Be₂SiC₂ (P6₃mc, no. 186) | DFT (PBE) | atomic volume: 8.5 A^3/atom
Bi (I41/amd) | r²SCAN+rVV10 | atomic volume: 32.9 A^3/atom; vs experiment: Bi (R-3m): volume 34.99 Å³/atom (4 K, diffraction)